Formula & Symmetry & Method & Result & experimental value \\
\hline
cubic Y$_2$O$_3$ & - & r2SCAN+rVV10 & polycrystalline shear modulus G 65.9 GPa; aggregate Young's modulus 173 GPa; isotropic transverse contraction ratio 0.311; c$_{11}$ 225 GPa; c$_{12}$ 116 GPa; c$_{13}$ 116 GPa & shear modulus = 67 GPa, Young's modulus = 165 GPa (cubic, ceramic), Poisson's ratio = 0.295 (293 K), C11 = 233 GPa (cubic, single crystal, 298 K), C12 = 112 GPa (cubic) \\
L12 ZrRh$_3$ & - & optB86b-vdW & polycrystalline shear modulus G 119 GPa; aggregate Young's modulus 305 GPa; isotropic transverse contraction ratio 0.277; c$_{11}$ 339 GPa; c$_{12}$ 172 GPa; c$_{13}$ 172 GPa & - \\
zinc-blende HgTe & - & r2SCAN0 & polycrystalline shear modulus G 16.2 GPa; aggregate Young's modulus 43.5 GPa; isotropic transverse contraction ratio 0.338; c$_{11}$ 57.2 GPa; c$_{12}$ 38.5 GPa; c$_{13}$ 38.5 GPa & shear modulus = 14.7 GPa, Young's modulus = 39.4 GPa (290 K, Hill average from single-crystal stiffnesses), Poisson's ratio = 0.344 (isotropic average of measured elastic constants), C11 = 54.8 GPa (zincblende, 290 K), C12 = 38.1 GPa (zincblende, 290 K) \\
trigonal Ca(OH)$_2$ & P$\bar{3}$m1, trigonal & LAK & polycrystalline shear modulus G 26.0 GPa; aggregate Young's modulus 65.2 GPa; isotropic transverse contraction ratio 0.254; c$_{11}$ 115 GPa; c$_{12}$ 36.2 GPa; c$_{13}$ 17.4 GPa & shear modulus = 21.2 GPa (single crystal, Brillouin scattering), Young's modulus = 52.2 GPa (single crystal, Brillouin scattering), Poisson's ratio = 0.23 (single crystal, Brillouin scattering), C11 = 102 GPa (portlandite, single crystal, Brillouin spectroscopy), C12 = 32 GPa (portlandite, single crystal, Brillouin spectroscopy), C13 = 8.4 GPa (single crystal, Brillouin scattering) \\
tetragonal LuNi$_2$B$_2$C & I4/mmm, tetragonal & BEEF-vdW & polycrystalline shear modulus G 71.9 GPa; aggregate Young's modulus 191 GPa; isotropic transverse contraction ratio 0.326; c$_{11}$ 266 GPa; c$_{12}$ 154 GPa; c$_{13}$ 125 GPa & C11 = 293.9 GPa (77 K, ultrasonic phase method), C12 = 163.4 GPa (77 K, ultrasonic phase method) \\
theta-CuAl2 & I4/mcm & PBE+D3 & polycrystalline shear modulus G 44.5 GPa; aggregate Young's modulus 118 GPa; isotropic transverse contraction ratio 0.325; c$_{11}$ 190 GPa; c$_{12}$ 83.0 GPa; c$_{13}$ 65.1 GPa & shear modulus = 41.4 GPa (4.2 K, ultrasonic pulse-echo), Young's modulus = 105 GPa (body-centred tetragonal), Poisson's ratio = 0.34 \\
Rh & Fm-3m & HSE06+D3 & polycrystalline shear modulus G 197 GPa; aggregate Young's modulus 492 GPa; isotropic transverse contraction ratio 0.251; c$_{11}$ 527 GPa; c$_{12}$ 230 GPa; c$_{13}$ 230 GPa & shear modulus = 153 GPa, Young's modulus = 379 GPa (fcc, 293 K), Poisson's ratio = 0.26 (fcc, 298 K, annealed), C11 = 413 GPa (single crystal), C12 = 194 GPa (single crystal) \\
FeGe(OH)6 & P1 & revPBE & polycrystalline shear modulus G 40.6 GPa; aggregate Young's modulus 99.8 GPa; isotropic transverse contraction ratio 0.228 & - \\
eitelite Na$_2$Mg(CO$_3$)$_2$ & - & BEEF-vdW & polycrystalline shear modulus G 35.0 GPa; aggregate Young's modulus 88.1 GPa; isotropic transverse contraction ratio 0.259; c$_{11}$ 159 GPa; c$_{12}$ 36.8 GPa; c$_{13}$ 22.5 GPa & - \\
2H-GaS & - & r2SCAN+D4 & polycrystalline shear modulus G 22.2 GPa; aggregate Young's modulus 55.2 GPa; isotropic transverse contraction ratio 0.240; c$_{11}$ 123 GPa; c$_{12}$ 32.1 GPa; c$_{13}$ 9.5 GPa & C11 = 157 GPa (β, single crystal, Brillouin scattering), C12 = 33 GPa, C13 = 14.3 GPa (single crystal) \\
scheelite-type BaMoO4 & I41/a & B3LYP & polycrystalline shear modulus G 24.6 GPa; aggregate Young's modulus 64.3 GPa; isotropic transverse contraction ratio 0.310; c$_{11}$ 89.8 GPa; c$_{12}$ 46.2 GPa; c$_{13}$ 39.3 GPa & - \\
zincochromite (ZnCr$_2$O$_4$) & - & DFT-r2SCAN & polycrystalline shear modulus G 76.4 GPa; aggregate Young's modulus 203 GPa; isotropic transverse contraction ratio 0.331; c$_{11}$ 280 GPa; c$_{12}$ 160 GPa; c$_{13}$ 160 GPa & - \\
CsTi3Bi5 & P6/mmm & revPBE+D3 & polycrystalline shear modulus G 20.9 GPa; aggregate Young's modulus 52.6 GPa; isotropic transverse contraction ratio 0.258; c$_{11}$ 97.5 GPa; c$_{12}$ 41.3 GPa; c$_{13}$ 16.8 GPa & - \\
hexagonal ReB$_2$ & P6$_3$/mmc, hexagonal & DFT-PBEsol & polycrystalline shear modulus G 285 GPa; aggregate Young's modulus 675 GPa; isotropic transverse contraction ratio 0.184; c$_{11}$ 663 GPa; c$_{12}$ 171 GPa; c$_{13}$ 133 GPa & shear modulus = 276 GPa (polycrystal, 300 K, resonant ultrasound spectroscopy), Young's modulus = 642 GPa (polycrystal, 300 K, resonant ultrasound spectroscopy), Poisson's ratio = 0.163 (polycrystal, 300 K, resonant ultrasound spectroscopy), C11 = 674 GPa (hexagonal ReB2 type, 295 K, resonant ultrasound spectroscopy), C12 = 192 GPa (hexagonal ReB2 type, 295 K, resonant ultrasound spectroscopy), C13 = 185 GPa (295 K, resonant ultrasound spectroscopy) \\
post-perovskite CaPtO$_3$ & - & DFT-r2SCAN & polycrystalline shear modulus G 80.5 GPa; aggregate Young's modulus 209 GPa; isotropic transverse contraction ratio 0.295; c$_{11}$ 373 GPa; c$_{12}$ 102 GPa; c$_{13}$ 69.3 GPa & - \\
CaO & - & DFT-PBEsol & polycrystalline shear modulus G 80.1 GPa; aggregate Young's modulus 195 GPa; isotropic transverse contraction ratio 0.218; c$_{11}$ 228 GPa; c$_{12}$ 59.1 GPa; c$_{13}$ 59.1 GPa & shear modulus = 81.2 GPa (cubic), Young's modulus = 200 GPa (ceramic), Poisson's ratio = 0.23, C11 = 224 GPa (lime, single crystal, 298 K), C12 = 60 GPa \\